We ran N12 on In<sub>3</sub>Al<sub>3</sub>PAs<sub>5</sub> (R3, #146) and found that its calculated widest gap near the Fermi level is 0.767 eV and its calculated gap between filled and empty levels is 0.767 eV. When SiSSe (Cmmm, #65) is calculated with PBEsol+D3(BJ), the calculated widest gap near the Fermi level is 1.925 eV and the calculated gap between filled and empty levels is 1.925 eV. When HfTi<sub>3</sub>Si<sub>2</sub>C<sub>6</sub> (P3m1, #156) is calculated with GW (G0W0 from r2SCAN), the calculated widest gap near the Fermi level is 1.226 eV and the calculated gap between filled and empty levels is 1.226 eV. We ran r2SCAN+D3(BJ)-ATM on a nitrogen-on-oxygen substitution in CaZrTeO<sub>6</sub> (P312, #149) (1 out of 18) and found that its calculated widest gap near the Fermi level is 1.783 eV and its calculated gap between filled and empty levels is 1.783 eV. When an aluminum-on-gallium substitution in delafossite copper gallium oxide (R-3m, #166) (14.3% Al doping) is calculated with PBE0, the calculated widest gap near the Fermi level is 3.335 eV and the calculated gap between filled and empty levels is 3.335 eV. In the lab, undoped CuGaO2 (R-3m) shows a band gap of 2.55 eV (powder, optical absorption). We ran HISS on Ti substituting for Sn in SnSiO4 (Cmmm) (1 in 4) and found that its calculated widest gap near the Fermi level is 4.834 eV and its calculated gap between filled and empty levels is 4.834 eV. We ran HISS on an arsenic-on-aluminum substitution in Rh2O3(II)-type aluminum oxide (1 out of 16) and found that its calculated widest gap near the Fermi level is 6.443 eV and its calculated gap between filled and empty levels is 6.443 eV. In the lab, undoped Al2O3 (R-3c) shows a band gap of 8.8 eV. When Cd<sub>6</sub>SSe<sub>2</sub>Te<sub>3</sub> (P-4m2, #115) is calculated with PBEsol, the calculated widest gap near the Fermi level is 0.416 eV and the calculated gap between filled and empty levels is 0.416 eV. We ran HSE06 on a phosphorus-on-oxygen substitution (site 10 of 10) in barium tantalum oxide (BaTa<sub>6</sub>O<sub>16</sub>) (Amm2, #38) (3.12% P doping) and found that its calculated widest gap near the Fermi level is 1.993 eV, its calculated gap between filled and empty levels is 1.993 eV, its net spin moment of the cell is 1 μB and its largest spin moment on one atom is 0.554 μB. When a cadmium-on-zinc substitution in Sr<sub>2</sub>ZnNSb (P2<sub>1</sub>/m, #11) (1 out of 8) is calculated with BLYP, the calculated widest gap near the Fermi level is 0.485 eV and the calculated gap between filled and empty levels is 0.485 eV. When a copper-on-zinc substitution in magnesium zinc oxide (MgZnO<sub>2</sub>) (P4/nmm, #129) (1 out of 8) is calculated with r2SCAN, the calculated widest gap near the Fermi level is 0.922 eV and the calculated gap between filled and empty levels is 0.875 eV. Experimentally, MgZnO2 (alloy, P63mc) has a band gap of 4.5 eV (film). When I substituting for S (site 2 of 2) in MgZnS2 (Pna21) (1 in 16) is calculated with EV93, the calculated widest gap near the Fermi level is 3.422 eV and the calculated gap between filled and empty levels is 0.000 eV. We ran HSE06 on Pb2SnBr6 (R-3m) and found that its calculated widest gap near the Fermi level is 2.863 eV and its calculated gap between filled and empty levels is 2.863 eV. When a neutral rubidium vacancy defect in Cs<sub>3</sub>RbHg<sub>2</sub>Sn<sub>2</sub> intermetallic (Pm, #6) (supercell of 32 atoms) is calculated with HSE06, the calculated widest gap near the Fermi level is 0.523 eV, the calculated gap between filled and empty levels is 0.000 eV, the net spin moment of the cell is 1 μB and the largest spin moment on one atom is 0.105 μB. We ran B3PW91 on an iridium-on-lead substitution in galena (lead(II) sulfide) (6.25% Ir doping) and found that its calculated widest gap near the Fermi level is 0.303 eV and its calculated gap between filled and empty levels is 0.000 eV. As measured, undoped PbS (cubic, Fm-3m) has a band gap of 0.41 eV (298 K). When InGaAl2P4 (P2221) is calculated with DD-r2SCANH, the calculated widest gap near the Fermi level is 2.394 eV and the calculated gap between filled and empty levels is 2.394 eV. We ran HSE06 on a silicon-on-tin substitution in tantalum tin oxide (Ta<sub>2</sub>SnO<sub>6</sub>) (C2/c, #15) (1 out of 4) and found that its calculated widest gap near the Fermi level is 2.034 eV and its calculated gap between filled and empty levels is 2.034 eV. We ran HSE06 on a neutral barium interstitial in Ba<sub>2</sub>CdSe<sub>2</sub>F<sub>2</sub> (P-4m2, #115) (supercell of 28 atoms) and found that its calculated widest gap near the Fermi level is 1.474 eV and its calculated gap between filled and empty levels is 1.472 eV. We ran r2SCAN on a neutral phosphorus self-interstitial (P_i) in CaO8P2Ti (C2/m) (36-atom cell) and found that its calculated widest gap near the Fermi level is 2.522 eV and its calculated gap between filled and empty levels is 0.112 eV. When a phosphorus-on-oxygen substitution (4-fold site) in strontium gold oxide (SrAuO<sub>2</sub>) (C2/m, #12) (1 out of 12) is calculated with r2SCAN+D3(BJ)-ATM, the calculated widest gap near the Fermi level is 0.788 eV and the calculated gap between filled and empty levels is 0.788 eV. When In<sub>7</sub>NP<sub>6</sub> (Cm, #8) is calculated with HSE06, the calculated widest gap near the Fermi level is 0.464 eV and the calculated gap between filled and empty levels is 0.464 eV. When neutral antisite gallium on the aluminum sublattice (site 2 of 2) in gallium aluminum arsenide (Ga<sub>3</sub>AlAs<sub>4</sub>) (R3m, #160) (supercell of 48 atoms) is calculated with r2SCAN0, the calculated widest gap near the Fermi level is 2.378 eV and the calculated gap between filled and empty levels is 2.378 eV. Measurements on Ga0.75Al0.25As (alloy, F-43m) find a band gap of 1.81 eV (film, 300 K, direct, reflectivity). We ran BLYP on an arsenic-on-nitrogen substitution in YTiNO<sub>2</sub> (I2<sub>1</sub>2<sub>1</sub>2<sub>1</sub>, #24) (1 out of 8) and found that its calculated widest gap near the Fermi level is 0.950 eV and its calculated gap between filled and empty levels is 0.950 eV. When a bromine-on-tellurium substitution (site 5 of 6) in Mg<sub>2</sub>Cd<sub>5</sub>STe<sub>6</sub> (Cm, #8) (1 out of 12) is calculated with r2SCAN, the calculated widest gap near the Fermi level is 1.211 eV and the calculated gap between filled and empty levels is 0.000 eV.